We ran r2SCAN+rVV10 on Zr2S3Se [P3m1] and found that its calculated bandgap energy is 0.8 eV.

When HfSnS2Se2 [Pm] (+2.4% biaxial strain in the (100) plane, other dimensions held) is calculated with LDA+SOC, the calculated bandgap energy is 0.0 eV.

We ran PW91 on ScGaN2 [P4/mmm] (on the lattice of ScAlN2) and found that its calculated bandgap energy is 0.0 eV.

We ran PBE0@PBE on alpha-Zn3P2 (+1% biaxial strain in the (100) plane) and found that its calculated bandgap energy is 1.7 eV. When unstrained Zn3P2 (tetragonal, P42/nmc) is measured, the band gap is 1.5 eV (direct).

We ran DFT (PBEsol) on Ni3In2Bi2 [C2/m] (+1.5% biaxial strain in the (100) plane) and found that its calculated bandgap energy is 0.0 eV.

We ran DFT (PBE) on ZrV2 [Fd-3m] (on the lattice of ZrFe2) and found that its calculated bandgap energy is 0.0 eV.

We ran WC+SOC on InGa2As3 [P63mc] (on the lattice of InGa2Sb3) and found that its calculated bandgap energy is 0.0 eV.

We ran DFT (PBEsol) on KBe2BO3F2 [R32] (+1.6% uniaxial strain along [11-20], other dimensions held) and found that its calculated bandgap energy is 6.1 eV. Experiment gives unstrained KBe2BO3F2 (R32) an optical gap of 8.43 eV (UV absorption edge).

We ran DFT (PBEsol) on FeP2 [Pnnm] (on the lattice of FeAs2) and found that its calculated bandgap energy is 0.3 eV. Measurements on unstrained FeP2 (C18, Pnnm) find a band gap of 0.4 eV.

When MgZn6O7 [Imm2] (+3% biaxial strain in the (001) plane, other dimensions held) is calculated with r2SCAN+D4, the calculated bandgap energy is 1.2 eV.

We ran HSE06 hybrid DFT on MgSnN2 [P3m1] (on the lattice of MgGeN2) and found that its calculated bandgap energy is 1.5 eV. In the lab, unstrained MgSnN2 (alloy, Fm-3m) shows a band gap of 2.3 eV.

When HfTe2 [P-3m1] (+2% biaxial strain in the (0001) plane) is calculated with PBE+rVV10L, the calculated bandgap energy is 0.0 eV.

We ran HSE06 hybrid DFT on CuSbOSe [R3m] and found that its calculated bandgap energy is 1.0 eV.

When LaScO3 [R-3c] (at 2 GPa) is calculated with HSEsol, the calculated bandgap energy is 5.8 eV. As measured, LaScO3 (Pnma) at ambient pressure has a band gap of 6.0 eV (onset of optical conductivity).

We ran LAK on HfZrSn2O8 [P-4m2] and found that its calculated bandgap energy is 4.1 eV.

When Te [Pm-3m] (+1.5% shear strain between [110] and [001]) is calculated with DFT (PBEsol), the calculated bandgap energy is 0.0 eV. When unstrained Te (P3121) is measured, the band gap is 0.33 eV (298 K).

When Cs2HgF4 [I4/mmm] (at 2 GPa) is calculated with revPBE+D3, the calculated bandgap energy is 2.2 eV.

We ran DFT-LDA on MoP [P63/mmc] (+3% biaxial strain in the (0001) plane, other dimensions held) and found that its calculated bandgap energy is 0.0 eV. Experiment gives unstrained MoP (P-6m2) a band gap of 0 eV (a metal, no gap).

We ran SCAN on Pt2GaBi [Pmmn] and found that its calculated bandgap energy is 0.0 eV.

When Sc2AlN3 [Immm] is calculated with MS2, the calculated bandgap energy is 0.8 eV.

When BaTiO3 [Amm2] (+1% biaxial strain in the (001) plane) is calculated with GW (G₀W₀@PBE), the calculated bandgap energy is 4.0 eV. As measured, BaTiO3 (P4mm) has a band gap of 3.2 eV (undoped).

When O3-LiCoO2 is calculated with HSE06 hybrid DFT, the calculated bandgap energy is 4.1 eV.

We ran HSEsol on HfTiBr5Cl3 [P1] (+3% biaxial strain in the (001) plane) and found that its calculated bandgap energy is 2.7 eV.

We ran vdW-DF2 on HfPI [P3m1] and found that its calculated bandgap energy is 1.8 eV.

When SnSi2O6 [C222] (+1.5% biaxial strain in the (100) plane) is calculated with HSE06@PBE, the calculated bandgap energy is 4.8 eV.

We ran DFT (PBEsol) on BaClI [F-43m] and found that its calculated bandgap energy is 4.4 eV.

When LaNi2Sn2 [I4/mmm] (at 8 GPa) is calculated with MS2, the calculated bandgap energy is 0.0 eV.

We ran HSE06 hybrid DFT on TiGe [F-43m] and found that its calculated bandgap energy is 0.6 eV.

We ran r2SCAN meta-GGA on Sc3B5N8 [P3m1] and found that its calculated bandgap energy is 0.0 eV.

When Hf5S2Se8 [P-3m1] (+3% biaxial strain in the (0001) plane, other dimensions held) is calculated with HSE06@PBE, the calculated bandgap energy is 1.4 eV. Experiment gives unstrained HfS0.4Se1.6 (alloy, CdI2-type layered hexagonal, P-3m1) a band gap of 1.35 eV (300 K, optical absorption).

When Ba2LiGaO4 [P4/mmm] is calculated with DFT-LDA, the calculated bandgap energy is 1.6 eV.

We ran mBJ on SrMgHfZrO6 [Pmm2] (at 8 GPa) and found that its calculated bandgap energy is 4.7 eV.